BiSSbTe2, isolated sheet / PET-MAD-S 1.6 (machine-learned potential) / E_form -0.26 eV/atom
Mo4W3 [R3m], Cr substitutional on W (next to 4 Mo and 4 W), 1 in every 12 substituted / DFT-PBEsol / a 4.427 angstrom / cell length c 18.94 angstrom / average of the 8 shortest interatomic distances from the doping site 2.683 angstrom / volume change per atom -0.924 %
C2N3Nb2W3 [P3m1] / DFT-PBEsol / D(E) averaged from about 0.4 eV below to about 0.4 eV above E_F 0.289 states/eV per atom
InGa4P3As2 [R3m], (11-20) surface, 4.0 Å film / DFT-PBEsol / E_vac − E_CBM 3.75 eV
LiZnPS4 (lithium zinc thiophosphate) [I-4], Ge substitutional on P, 1 in every 5 substituted / DFT-PBEsol (remark: doubtful) / substitutional energy 1.17 eV
WSTe [R3m], sheet, 1 layer / DFT (LDA) / energy of cleavage 0.28 J/m^2
ZrCoH3 (zirconium cobalt hydride) [Cmcm] / DFT-PBE / magnetization M 0.12 μB/atom
Ta3SbN4O4 [Cm] / SevenNet-l3i5+D3(BJ) (machine-learned potential) / cell volume per atom 13.7 Å^3/atom
anti-litharge copper iodide, isolated sheet, 1-layer slab / GLLB-SC / theoretical band gap 4.24 eV; vs expt.: bulk CuI (sphalerite, F-43m): band gap = 2.95 eV (298 K, direct)
Al6CoRhRu4 [P4mm] / DFT-PBE / D(E) averaged from about 0.4 eV below to about 0.4 eV above E_F 0.541 states/eV per atom
Mo2SeS3, sheet / DFT-PBE (remark: doubtful) / E_vac − E_CBM 3.74 eV
B1 yttrium mononitride(001) surface, 7.4 Å thin film / DFT-PBE / E_vac − E_VBM 3.17 eV
PdPtZn2(110) surface [Pmmm], 8.7 Å thin film / DFT-PBE / D(E) averaged from about 0.2 eV below to about 0.2 eV above E_F 0.314 states/eV per atom
K2ZrO3 (potassium zirconate) [Pnma], Ca substitutional on K, 1 in every 8 substituted / DFT-PBEsol / substitutional energy -0.29 eV
NaNbO3 [R3c] / DFT (LDA) / cell volume per atom 11.5 Å^3/atom; vs expt.: volume = 11.93 Å³/atom (84 K, diffraction)
CV2(10-10) surface [P-3m1], 9.9 Å thin film / DFT-PBEsol / mean NN distance 1.987 angstrom / slab thickness between the outermost nuclei 8.559 angstrom / smallest interatomic separation 1.944 angstrom